Calculated properties

r2SCAN+rVV10 with independent particles and HSE06's gap, at long wavelengths run on Cd13Sb10 (P-1), gap: HSE06, wavelength: 589, thickness: 500 finished: independent-particle refractive index in the long-wavelength limit = 4.73, Δn(ω→0) in the IPA = 0.344
r2SCAN+U run on Sr3Bi2Fe2O9 (Imm2) finished: magnetic moment per atom = 0.00 Bohr magnetons per atom
HSE06 hybrid DFT run on MgAgAs (F-43m) finished: volume per atom = 20.8 Å^3/atom; vs experiment: volume 20.25 Å³/atom (diffraction)
the RPA on the volume (on PBEsol's orbitals) run on NaLi4NBr2 (R-3m) finished: RPA atomic volume = 16.33 Å^3/atom